First-principles data

[rev-vdW-DF2] orthorhombic PdSe2 (palladium diselenide) [No. 61] (remark: doubtful: the cell's symmetry or starting geometry may have kept it from a lower structure): V/N = 20.1 Å^3/atom; vs experimental value: volume = 21.20 Å³/atom (diffraction)